Benchmark for C12H10O16Tb2 (P-1)

Volume: calculated: r2SCAN+rVV10 9.86 Å³/atom | expt.: 10.27 Å³/atom (293 K, diffraction)